Calculated properties

HSE06+D3(BJ) predicts that MoW₃S₃Se₅ in P3m1, no. 156 (at 1.5 GPa) has a theoretical band gap E_g of 0.78 eV.

DD-r2SCANH predicts that Cs₂ScAlTe₄ (cesium scandium aluminum telluride) in C2, no. 5 (ε_biax = +3% in the (001) plane, all other strains zero) has a theoretical band gap E_g of 3.73 eV.

GW (G0W0 from HSE06) gives Mg₂GaBiO₆ (magnesium gallium bismuth oxide) in R3, no. 146 (ε_biax = -4.5% in the (101̄0) plane, all other strains zero) a theoretical band gap E_g of 4.08 eV.

HSEsol predicts that C54 TiSi₂ (uniaxial strain ∥ [100]: -2.4%) has a theoretical band gap E_g of 0.00 eV. As measured, unstrained TiSi2 (Fddd) has a band gap of 0 eV (a metal, no gap).

DFT-r2SCAN predicts that AlIn₃P₃Sb in Cm, no. 8 (lattice fixed to that of Ga₃AlP₃Sb) has a theoretical band gap E_g of 0.57 eV.

DFT-HSE06 predicts that TiPdSi₂ (titanium palladium silicide) in Pmn2₁, no. 31 has a theoretical band gap E_g of 0.00 eV.

MGGAC predicts that AlCdSiN₃ in P2₁, no. 4 (+3% biaxial strain parallel to (100)) has a theoretical band gap E_g of 2.64 eV.

DD-PBE0 predicts that Cu2InGaO4 in P2/m has a theoretical band gap E_g of 2.20 eV.

DD-RSH-CAM+SOC predicts that ZrCs₂Cl₄Br₂ in C2/m, no. 12 has a theoretical band gap E_g of 6.12 eV.

DFT-HSE06 gives ZrSiP₂ in Pm, no. 6 a theoretical band gap E_g of 0.00 eV.

DFT-HSE06 gives L12 Cu₃Pt (uniaxial strain ∥ [110]: +2%) a theoretical band gap E_g of 0.00 eV. Experimentally, unstrained Cu3Pt (ordered L1_2, Pm-3m) has a band gap of 0 eV (metallic, no gap).

DFT-HSE06 predicts that Co₃PtN (cobalt platinum nitride) in Pm3̄m, no. 221 (-1% biaxial strain parallel to (001)) has a theoretical band gap E_g of 0.00 eV.

GW (G0W0 from r2SCAN) gives Al₅P₄Sb in I4̄m2, no. 119 a theoretical band gap E_g of 1.52 eV.

HLE17 gives Sn₄SSeTe₂ in Pm, no. 6 (lattice fixed to that of Ge₄SSeTe₂) a theoretical band gap E_g of 0.00 eV.

DFT (LDA) predicts that MoPt2-type Pt₂V in Immm, no. 71 (ε_biax = -2.25% in the (010) plane, all other strains zero) has a theoretical band gap E_g of 0.00 eV.

r2SCANh predicts that InAl₄Sb₅ (indium aluminum antimonide) in Imm2, no. 44 (ε_biax = +3% in the (001) plane, all other strains zero) has a theoretical band gap E_g of 1.40 eV.

DFT (LDA) gives TlBi₂O₄F in C2/m, no. 12 a theoretical band gap E_g of 1.54 eV.

HSE03 gives Y₃GaSe₂ (yttrium gallium selenide) in Immm, no. 71 (-1% biaxial strain parallel to (001)) a theoretical band gap E_g of 0.00 eV.

GW (G0W0 from HSE06) gives GaAl₃As₄ (gallium aluminum arsenide) in P4̄m2, no. 115 a theoretical band gap E_g of 2.17 eV. Measurements on Ga0.25Al0.75As (alloy, F-43m) find a band gap of 2.0 eV (300 K, indirect, Schottky barrier photoresponse).

BEEF-vdW gives PbB2O3F2 in P31m a theoretical band gap E_g of 5.24 eV.

DFT-HSE06 predicts that ScIn₄N₅ (scandium indium nitride) in I4̄m2, no. 119 has a theoretical band gap E_g of 1.15 eV.

DFT-HSE06 gives In₂MgGeO₆ in R3̄, no. 148 (lattice fixed to that of MgLa₂GeO₆) a theoretical band gap E_g of 3.17 eV.

DFT-PBEsol predicts that Lu4N3 in I4/mmm (on the lattice of Y4N3) has a theoretical band gap E_g of 0.00 eV.

CAM-B3LYP predicts that Sr₃Ag₂Mg₂P₄ (strontium silver magnesium phosphide) in P3̄m1, no. 164 has a theoretical band gap E_g of 3.41 eV.

AM05 predicts that ScAl₄As₅ (scandium aluminum arsenide) in I4̄, no. 82 (lattice fixed to that of GaAl₄As₅) has a theoretical band gap E_g of 1.59 eV.

LC-ωPBE predicts that SiSn in Imm2, no. 44 has a theoretical band gap E_g of 4.29 eV.

DFT-HSE06 predicts that GeHfO3 in P21/m has a theoretical band gap E_g of 3.51 eV.

DFT-HSE06 predicts that LaIrRh intermetallic in Imma, no. 74 has a theoretical band gap E_g of 0.00 eV.

DFT-HSE06 predicts that AlVO₄ (aluminum vanadium oxide) in F4̄3m, no. 216 (at 4.5 GPa) has a theoretical band gap E_g of 5.19 eV.

r2SCAN-L predicts that K₄SSe in C2/m, no. 12 (lattice fixed to that of Tl₄SSe) has a theoretical band gap E_g of 1.29 eV.

DFT-r2SCAN gives Sc₃AlN₄ (scandium aluminum nitride) in Pm3̄m, no. 221 (+3% biaxial strain parallel to (001)) a theoretical band gap E_g of 0.73 eV.

DD-r2SCANH predicts that MgCdSe₂ (magnesium cadmium selenide) in Cm, no. 8 has a theoretical band gap E_g of 3.12 eV.